crystal  symmetry  functional  remark  result  expt.
Na₂TaNbSe₄  P6̄m2  hybrid DFT (HSE06)  -  calculated smallest direct gap 1.32 eV; calculated band gap in the presence of spin-orbit coupling 0.75 eV; calculated spin-orbit-corrected direct band-gap energy 1.08 eV  -
MoCoGa  F4̄3m  hybrid DFT (HSE06)  -  calculated smallest direct gap 0.30 eV; calculated band gap in the presence of spin-orbit coupling 0.24 eV; calculated spin-orbit-corrected direct band-gap energy 0.24 eV  -
Cs₂CaMnBr₆  P3̄m1  hybrid DFT (HSE06)  -  calculated smallest direct gap 4.65 eV  -
Ag₇Hf₆F₃₁  R3̄  hybrid DFT (HSE06)  -  calculated smallest direct gap 4.85 eV; calculated band gap in the presence of spin-orbit coupling 4.73 eV; calculated spin-orbit-corrected direct band-gap energy 4.73 eV  -
full-Heusler Fe₂TiSi  -  hybrid DFT (HSE06)  -  calculated smallest direct gap 2.10 eV; calculated band gap in the presence of spin-orbit coupling 1.91 eV  Fe2TiSi (full Heusler L2_1, Fm-3m): band gap 0.4 eV (film, 300 K, optical absorption)
NH₄PbCl₃  R3  DFT (r2SCAN)  -  calculated smallest direct gap 3.34 eV; calculated band gap in the presence of spin-orbit coupling 2.06 eV  -
Zr₂BrCl₅  Amm2  hybrid DFT (HSE06)  -  calculated smallest direct gap 1.18 eV; calculated band gap in the presence of spin-orbit coupling 1.10 eV  -
Nd₂Cu(SO₄)₂(TeO₃)₂  P1̄  hybrid DFT (HSE06)  4f levels left out  calculated smallest direct gap 4.39 eV; calculated band gap in the presence of spin-orbit coupling 4.35 eV  -
Sr₂TiS₈O₂₈  P2₁/c  hybrid DFT (HSE06)  -  calculated smallest direct gap 3.53 eV; calculated band gap in the presence of spin-orbit coupling 3.53 eV  -
Tl₂HfI₂Cl₄  C2/m  hybrid DFT (HSE06)  -  calculated smallest direct gap 3.88 eV; calculated band gap in the presence of spin-orbit coupling 3.54 eV; calculated spin-orbit-corrected direct band-gap energy 3.66 eV  -
Li₂Sc(HPO₄)(PO₄)  P2₁  hybrid DFT (HSE06)  -  calculated smallest direct gap 7.01 eV; calculated band gap in the presence of spin-orbit coupling 6.96 eV  -
K3Er2BiTe6  C2/m  hybrid DFT (HSE06)  4f levels left out  calculated smallest direct gap 2.98 eV  -
C7H13NO4  Pc  hybrid DFT (HSE06)  -  calculated smallest direct gap 6.61 eV; calculated band gap in the presence of spin-orbit coupling 6.61 eV  -
K₃Sr(PO₄)₂  C2/m  hybrid DFT (HSE06)  -  calculated smallest direct gap 1.93 eV  -
Sr₂Ca₂As₂O  I4/mmm  hybrid DFT (HSE06)  -  calculated smallest direct gap 1.77 eV; calculated band gap in the presence of spin-orbit coupling 1.67 eV  -
CdAl₄O₇  C2/c  hybrid DFT (HSE06)  -  calculated smallest direct gap 4.92 eV; calculated band gap in the presence of spin-orbit coupling 4.92 eV  -
W2MoTe4Se2  P-6m2  r2SCAN+rVV10  -  calculated smallest direct gap 0.25 eV; calculated band gap in the presence of spin-orbit coupling 0.00 eV  -
(AsCl₃)₃(Cl₂)  Cm  hybrid DFT (HSE06)  -  calculated smallest direct gap 3.86 eV; calculated band gap in the presence of spin-orbit coupling 3.83 eV  -
Fe2(OH)3Cl  C2/m  hybrid DFT (HSE06)  -  calculated smallest direct gap 3.19 eV  -
SrHF  P4/nmm  DFT (r2SCAN)  -  calculated smallest direct gap 3.27 eV  -
BiNiB₃O₇  Aem2  hybrid DFT (HSE06)  -  calculated smallest direct gap 4.14 eV; calculated band gap in the presence of spin-orbit coupling 3.69 eV  -
TlBrF₂  C2/m  hybrid DFT (HSE06)  -  calculated smallest direct gap 2.69 eV; calculated band gap in the presence of spin-orbit coupling 2.50 eV; calculated spin-orbit-corrected direct band-gap energy 2.63 eV  -
MnNbVSe₄  Cm  hybrid DFT (HSE06)  -  calculated smallest direct gap 0.66 eV  -
C₄H₃BrN₂O  P2₁/c  hybrid DFT (HSE06)  -  calculated smallest direct gap 3.39 eV; calculated band gap in the presence of spin-orbit coupling 3.39 eV  -